Calculated properties

compound  symmetry  expt.  method  volume [Å³/atom]
monoclinic OsKRbO$_{2}$F$_{4}$  Cm  -  SevenNet-0 (machine-learned potential)  16.5
orthorhombic In$_{2}$Bi$_{3}$Au$_{3}$  Pmmm  -  PET-OMat-S (machine-learned potential)  24.9
tetragonal Ni$_{2}$RhTa  P4/mmm  -  PET-OMat-S (machine-learned potential)  13.2
hexagonal Na3P  P63/mmc  volume = 23.32 Å³/atom (165 K, diffraction)  PET-OMat-S (machine-learned potential)  23.6
orthorhombic Ti$_{4}$MgN$_{5}$  Immm  -  SevenNet-l3i5 (machine-learned potential)  9.7
NaAuC2  P4/mmm  -  HSE06  18.7
tetragonal CdBeSe$_{2}$  I-42d  -  r²SCAN  22.2
triclinic NbTaP$_{4}$  P1  -  PET-OMat-S (machine-learned potential)  16.2